Mg2ZnO3 [Cmmm], (010) surface, 6.4 Å film | GW (G0W0@PBE) | calculated Eg^dir 5.064 eV
calcium platinum hydride CaPtH4 [Immm], (001) surface, 10.2 Å thin film | HSE06 | calculated Eg^dir 2.506 eV
Ge5Si [C2/m] | HSEsol | calculated Eg^dir 0.853 eV
KLiTlSb [R3m] | HSE12 | calculated Eg^dir 1.415 eV
Mg2Cd3Se2Te3 [Cm] | PBEsol+D3(BJ) | calculated Eg^dir 0.993 eV
MgSb2F8 [C2/m], two-dimensional crystal, layer count 1 | HSE06+D3 | calculated Eg^dir 6.679 eV | hole conductivity effective mass (directional harmonic mean) 3.766 m0
strontium scandium copper telluride SrScCuTe3 [P21/m], (010) surface, 4.2 Å thin film | PBEsol | calculated Eg^dir 1.820 eV
calcium zinc antimonide CaZn2Sb2 [Amm2], (110) surface, 12.2 Å thin film | PBEsol (remark: doubtful: the cells may differ in a second way, such as a distortion that only some of them made, so their differences needn't come from the stated change) | calculated Eg^dir 0.553 eV [experimental value: bulk CaZn2Sb2 (P-3m1): band gap 0.26 eV (polycrystal, thermal gap from the Seebeck maximum)]
lithium tin bromide LiSnBr3 [R3c] | HISS | calculated Eg^dir 3.885 eV
barium strontium zinc phosphide BaSrZnP2 [Cmc21], (110) surface, 8.2 Å thin film | HSE06 | calculated Eg^dir 1.774 eV
LaAuAsH [P3m1] | sX-LDA | calculated Eg^dir 0.625 eV
LiInS2 [Pna21], (100) surface, 13.8 Å film | PBEsol | calculated Eg^dir 1.741 eV [experimental value: bulk LiInS2 (Pna21): band gap 3.56 eV (298 K)]